## Bi12GeO20 (I23)
r2SCAN+D4 results
static dielectric constant ε_0: 35
measured: static permittivity = 38.6 (single crystal)

## Ba5Nb4O15 (P-3m1)
DFT (r2SCAN) results
static dielectric constant ε_0: 73
measured: static permittivity = 40 (ceramic, at 16 GHz)

## BaTi4O9 (#59)
revPBE+D3 results
static dielectric constant ε_0: 56
measured: static permittivity = 36.9 (polycrystal, microwave dielectric measurement)

## BeAl2O4 (Pnma)
r2SCAN0 results
static dielectric constant ε_0: 8
measured: static permittivity = 8.93 (chrysoberyl)

## layered perovskite Sr2Nb2O7 (#36)
DFT (PBEsol) results
static dielectric constant ε_0: 55
measured: static permittivity = 42 (at 100 kHz)

## PrAlO3 (R-3c)
revPBE results
static dielectric constant ε_0: 29
measured: static permittivity = 23 (perovskite, ceramic, at microwave frequency)

## distorted-rutile NbO2 (#88)
r2SCAN+rVV10 results
static dielectric constant ε_0: 32
measured: static permittivity = 28 (low-temperature phase (distorted rutile), in the basal plane, 298 K, IR reflectance oscillator fit)

## geikielite (MgTiO3)
hybrid DFT (HSE06) results
static dielectric constant ε_0: 18
measured: static permittivity = 17

## Be2SiO4 (R-3)
r2SCAN+rVV10 results
static dielectric constant ε_0: 6
measured: static permittivity = 6.22

## distorted inverse spinel LiCuVO4
HSE06+D3 results
static dielectric constant ε_0: 12
measured: static permittivity = 7.4 (single crystal, along a, 2 K, linear background of quasi-static polarisation loops)

## rock-salt NaF (#225)
HSE06+D3 results
static dielectric constant ε_0: 5
measured: static permittivity = 5.1 (NaCl structure, 300 K, 500 Hz to 20 MHz)

## Sr5Nb4O15 (#165)
PBE+D3 results
static dielectric constant ε_0: 71
measured: static permittivity = 40 (polycrystal, 93% dense, microwave resonator)